Calculated properties

formula	symmetry	case	functional	remark	result	lab value
hexagonal ZnSe	-	-2.4% (101̄0) biaxial strain	PBEsol+D3	-	lowest zone-centre optic mode frequency (negative when imaginary) 43.59 1/cm	-
2H-AlN	-	-	PET-MAD-S 1.6 (machine-learned potential)	-	Voigt–Reuss–Hill shear modulus 126.9 GPa; Young's modulus (Voigt–Reuss–Hill average) 312.2 GPa; elastic stiffness c11 379.6 GPa; elastic stiffness c12 118.4 GPa; elastic stiffness c13 95.70 GPa; elastic stiffness c33 359.4 GPa	shear modulus 135 GPa (isotropic average of measured elastic constants), Young's modulus 350 GPa (hexagonal, ceramic, approximate), C11 410 GPa, C12 149 GPa (wurtzite, 298 K), C13 99 GPa, C33 395 GPa (wurtzite)
Li₂O	Fm3̄m, #225	under biaxial strain of +3.6% in the (001) plane, other dimensions fixed	DFT (PBE)	without LO-TO splitting	highest Γ-point phonon frequency 525 1/cm	unstrained Li2O (antifluorite, Fm-3m): highest zone-centre phonon 520 cm⁻¹ (powder, Raman spectroscopy)
Ag₂In	Cm, #8	-2.4% (001) biaxial strain	r2SCAN meta-GGA	-	density of states within about 0.2 eV of the Fermi energy 0.266 states/eV per atom; ΔE vs. the undeformed cell 7.793 meV/atom; average in-plane stress (tensile positive) -2.711 GPa	-